[r2SCAN+rVV10] hexagonal In9Co2Ba [P6/mmm]: E_f = -0.21 eV/atom
[r2SCAN] LaCuOS [P4/nmm]: E_f = -2.28 eV/atom
[r2SCANh] Hf8Sn(CN2)3N10 [P-3m1]: E_f = -1.12 eV/atom
[r2SCAN] tetragonal MnLa2BaO5 [P4/mbm]: E_f = -3.02 eV/atom
[r2SCAN+rVV10] triclinic IrCd7Hg8Te8Se8 [P1]: E_f = -0.30 eV/atom
[PBEsol] SrRh3Sb2 [C2/m]: E_f = -0.60 eV/atom
[r2SCAN] orthorhombic Zr2Se [Pnma]: E_f = -1.04 eV/atom
[r2SCAN] monoclinic Cd30Hg6O35Cl [Pm], no spin: E_f = -1.07 eV/atom
[r2SCAN+rVV10] TiPt2Cu [P4/mmm]: E_f = -0.68 eV/atom
[r2SCAN] Rh2Ga [Pnma]: E_f = -0.49 eV/atom
[r2SCAN+rVV10] CrVO4-type TlPO4: E_f = -1.81 eV/atom
[r2SCAN] monoclinic Ta4CN [C2/m]: E_f = -0.83 eV/atom
[r2SCAN+rVV10] monoclinic ScBa3Sb3 [P21/c]: E_f = -1.27 eV/atom
[r2SCAN] monoclinic Co3LiO6 [C2/m]: E_f = -1.35 eV/atom
[r2SCAN+rVV10] alpha-GaO(OH) [Pnma]: E_f = -1.78 eV/atom [measured: formation enthalpy = -705.1 kJ/mol (powder, from solubility measurements and heat-capacity entropy)]
[r2SCAN] orthorhombic Pb5Cu2(CO3)(SO4)3(OH)6 [Pmn21]: E_f = -1.35 eV/atom
[r2SCAN] AlV3O9 [C2/c]: E_f = -2.66 eV/atom
[r2SCAN] Sc3TaN4 [P63/mmc]: E_f = -2.02 eV/atom
[HSEsol] tetragonal Be7ZnAg16Si8Te32 [I-4]: E_f = -0.24 eV/atom
[r2SCAN+U] h-InMnO3 [P63cm]: E_f = -1.98 eV/atom
[r2SCAN] tetragonal Si3B [I-42d], no spin: E_f = 0.20 eV/atom
[r2SCAN+rVV10] α-V2Zn2O7 [C2/c]: E_f = -2.27 eV/atom
[r2SCAN] orthorhombic Be2MgSe3 [Cmc21]: E_f = -1.08 eV/atom
[r2SCANh] tetragonal Cu4BaS4 [I4/m]: E_f = -0.76 eV/atom